Computed values

crystal, space group, system, functional, theoretical E_g (direct) [eV], experiment
rhombohedral potassium bismuth sulfide, #166, in the TlBiS2 lattice, HSE06@PBE, 2.421, "unstrained KBiS2 (alloy, Fm-3m): band gap = 1.23 eV (diffuse reflectance)"
AlBN2, P-4m2, -, WC, 2.971, -
wurtzite AlN, P63mc, -, GW (G0W0@PBE), 5.771, "band gap = 6.02 eV (298 K, direct)"
half-Heusler lithium zinc nitride, -, +1.5% biaxial strain parallel to (111), PBE0@PBE, 2.367, unstrained LiZnN (F-43m): band gap = 1.91 eV (at an unstated temperature)